First-principles data

DFT (PBE) gives a neutral vacant Si site (Va_Si) in GeSiTi2 (#47) (32-atom supercell, elemental reference states) a defect formation energy of 1.84 eV.
hybrid DFT (HSE06) predicts that rhombohedral molybdenum disulfide has a calculated smallest direct gap of 2.392 eV.
DFT (PBEsol) gives a (100)-oriented GaPt2Sb surface (#31) (t_film = 5.7 Å) a mean distance to the nearest neighbour of 2.528 Å, a distance between the film's outermost nuclei of 4.194 Å and a shortest distance between two atoms of 2.468 Å.
DFT-LDA predicts that an ultrathin sheet of SSeW (#164) (2L) has an ionization energy of 4.47 eV.
HSE06@PBE predicts that a (100)-oriented Ag2AlInSe4 surface (#82) (t_film = 9.0 Å) has an ionization energy of 6.36 eV.
DFT-LDA gives a (100)-oriented CGe3Si2 surface (#44) (t_film = 7.3 Å) a mean distance to the nearest neighbour of 2.024 Å, a distance between the film's outermost nuclei of 6.179 Å and a shortest distance between two atoms of 1.770 Å.
DFT (PBE) gives S2SeTe2Zn5 (#44) (remark: without LO-TO splitting) a top optical phonon of 281 cm-1.
DFT (PBE) gives a (110)-oriented GePb surface (#216) (t_film = 6.8 Å) a work function of 4.53 eV.
AM05 predicts that Sb substituting for Ge (next to 4 Si) in Si5Ge4Sn (R3m) (25% Sb) has a density of states within about 0.4 eV of the Fermi level of 0.351 states/eV per atom.
DFT-LDA predicts that GeMg8Si2Sn (#139) (remark: doubtful: it includes the strain energy of another functional's geometry) has an energy of formation of -0.20 eV/atom.
DFT (PBEsol) predicts that Ga4Ni3 (#12) has a volume of 14.1 Å³/atom. When Ga4Ni3 (Ia-3d) is measured, the volume is 13.27 Å³/atom (diffraction).
DFT (PBE) gives a sheet of PbSe an electron affinity of 3.22 eV.
PBE+D3(BJ) predicts that a sheet of epsilon-GaTe (P-6m2) (1 layer) has a cleavage energy of 0.31 J/m2.
DFT (r2SCAN) gives As5GaIn4 (#8) a lattice constant a of 7.383 Å, a lattice constant b of 4.264 Å and a lattice constant c of 17.56 Å.
DFT (r2SCAN) gives a B-for-N substitution (B_N) (next to 2 Hf and 4 Zr) in HfN2Zr (#123) (on 1 of 16 sublattice sites) a lattice constant a of 3.231 Å, a lattice constant c of 4.568 Å, a mean distance from the doped site to its 6 nearest neighbours of 2.280 Å and a change in volume per atom of 1.244 %.
hybrid DFT (HSE06) predicts that an ultrathin sheet of Na2ReBr6 (sodium hexabromorhenate) has an ionization energy of 7.52 eV.
Stillinger-Weber (force field) predicts that CdS4SeTeZn5 (#8) has a volume of 22.6 Å³/atom.
DFT (r2SCAN) gives MgAg (R-3m) a density of states within about 0.4 eV of the Fermi level of 0.290 states/eV per atom.
DFT (PBEsol) gives a (010)-oriented NbTa surface (#65) (t_film = 9.3 Å) a density of states within about 0.2 eV of the Fermi level of 1.297 states/eV per atom.
MEAM (force field) gives Cu3Au-type Cu3Pt an energy of mixing from Pt and Cu in the Fm-3m structure of -111.4 meV/atom.
PET-MAD-S 1.6 (machine-learned potential) predicts that AsGa2N (#8) has a volume of 16.2 Å³/atom.
vdW-DF-C09 predicts that a neutral O vacancy (next to 6 Mg) in MgZnO2 (R-3m) (32-atom cell, from the pure elements) (remark: doubtful: it includes the strain energy of another functional's geometry) has a defect formation energy of 7.42 eV.
DFT (PBE) predicts that a (0001)-oriented hcp gadolinium surface (#194) (t_film = 8.7 Å) (remark: doubtful) has a density of states within about 0.2 eV of the Fermi level of 3.170 states/eV per atom and a spin polarisation near the Fermi level of -23.49 %.
hybrid DFT (HSE06) gives an ultrathin sheet of PtS2 (platinum disulfide) (#164) (4L) an ionization energy of 5.71 eV.